DFT results

[PBEsol+DMFT] Mn2Fe5Co3 in P2/m: largest lasting moment of a d shell in the paramagnet = 1.159 μB, largest instantaneous moment of a d shell = 2.191 μB, mass enhancement of the quasiparticles = 2.068
[PET-OMAD-S (machine-learned potential)] TaW3Si8 in C2/m: lowest optical phonon at the zone centre (negative if imaginary) = 137.5 cm⁻¹
[DFT (r2SCAN)] Ti5WCu4 in P4/mmm: density of states within about 0.2 eV of the Fermi level = 0.729 states/eV per atom, spin polarisation near the Fermi level = -3.71 %, largest spin moment on one atom = 0.751 μB
[PET-OMat-S (machine-learned potential)] In5Sb3As2 in C2: bulk modulus = 42 GPa
[MACE-MPA-0 (machine-learned potential)] orthorhombic TiV2Fe in Immm (remark: without LO-TO splitting): highest zone-center phonon = 264 cm⁻¹
[hybrid DFT (HSE06)] tetragonal MoPdNi2Ge2 in P4mm, shear strain of +5.4% between the [110] and [001] directions: computed band gap = 0.00 eV
[BEEF-vdW] orthorhombic NbGeO4 in Cmmm, +2% (001) biaxial strain, out-of-plane dimension fixed: density of states within about 0.2 eV of the Fermi level = 0.271 states/eV per atom, energy relative to the unstrained cell = 11.59 meV/atom, mean in-plane stress, positive in tension = 8.499 GPa
[DFT (PBEsol)] tetragonal ordered ZrSi0.5Ge0.5O4 in I-4m2: volume = 11.3 Å³ per atom
[mBJ] orthorhombic Mg3P2O8 in Cmce (remark: doubtful): hole mass (harmonic mean over directions) = 3.247 m_e
[r²SCAN+D3(BJ)] monoclinic TiHfZrTaSe8 in Cm, at 4 GPa: lattice constant a = 13.29 Å, lattice constant b = 3.569 Å, lattice constant c = 12.40 Å, density = 7.228 g/cm³, mean distance to the nearest neighbour = 2.571 Å, shortest distance from Hf to its first shell of neighbours = 2.590 Å
[DFT (r2SCAN)] Ag2CdSnSe3Te in Cm: lowest optical phonon at the zone centre (negative if imaginary) = 26.74 cm⁻¹
[DFT (PBEsol)] rhombohedral Ge6SnSSe6 in R3m: lowest optical phonon at the zone centre (negative if imaginary) = 32.38 cm⁻¹
[AM05] cubic Ta3Ni in Pm-3n, in the unit cell of Ta3Pd: density of states within about 0.2 eV of the Fermi level = 1.023 states/eV per atom, largest spin moment on one atom = 0.000 μB
[PET-OMat-S (machine-learned potential)] tetragonal Mg4RuAg3 in P4/mmm: formation energy = -0.14 eV per atom
[rev-vdW-DF2] monoclinic In2Ga4Te5Se in Cm, biaxially strained by +1.5% in the (010) plane: computed band gap = 0.57 eV
[hybrid DFT (HSE06)] rhombohedral Ag5PdSn2 in R3m: density of states within about 0.2 eV of the Fermi level = 0.240 states/eV per atom
[hybrid DFT (HSE06)] Cd3S2Se in R3m: formation energy = -0.77 eV per atom
[DFT (PBEsol)] tetragonal Ir2PtGa3 in P4/mmm: density of states within about 0.2 eV of the Fermi level = 0.507 states/eV per atom
[DFT (PBEsol)] tetragonal CoRhAu in P4/nmm: formation energy = 0.13 eV per atom
[hybrid DFT (HSE06)] hexagonal WCo3 in P-6m2 (remark: doubtful: it relaxed to a cell whose proportions differ from the given one's by over 8%): formation energy = 0.26 eV per atom
[DFT (PBEsol)] Ba2BiTaO6 in Pmm2: lowest optical phonon at the zone centre (negative if imaginary) = 33.20 cm⁻¹, mean electronic relative permittivity = 4.839, long-wavelength refractive index (mean over directions) = 2.200
[DFT (r2SCAN)] RaCr2Bi2 in I4/mmm, at 0.5 GPa: volume = 29.9 Å³ per atom
[mBEEF] cubic lanthanum titanium trioxide in Pm-3m: density of states within about 0.2 eV of the Fermi level = 0.440 states/eV per atom
[DFT (r2SCAN)] BaPd5 in P6/mmm: formation energy = -0.37 eV per atom
[DFT (r2SCAN)] tetragonal Sn8GePb7 in P-4, at 1 GPa: change in volume = -2.578 %
[DFT (LDA)] InF3 in R-3c, +1.5% biaxial strain in the (0001) plane: volume = 13.7 Å³ per atom; vs observed: unstrained InF3 (R-3c): volume 15.19 Å³/atom (diffraction)
[MS-B86bl] orthorhombic Hf4CO in Imma (remark: doubtful: it includes the strain energy of another functional's geometry): energy relative to the Cmmm structure = 64.33 meV/atom
[DFT (PBEsol)] tetragonal Ti2Ta2AgCu5 in P4mm: magnetic moment = 0.04 μB per atom
[r²SCAN+rVV10] cubic Pt5O8 in F-43m (remark: doubtful: the gap is so narrow that the bands may be inverted): hole mass (harmonic mean over directions) = 2.976 m_e
[BEEF-vdW] Ta2ReS4Se2 in P3m1 (remark: doubtful: the cell isn't fully relaxed): density of states within about 0.2 eV of the Fermi level = 0.823 states/eV per atom, largest spin moment on one atom = 0.000 μB
[rVV10] C6H6Se4 in P21, at 1.5 GPa: volume = 12.8 Å³ per atom
[PET-OMat-S (machine-learned potential)] monoclinic Zr3Pd2Ni2Bi2Sb2 in Pm: volume = 21.2 Å³ per atom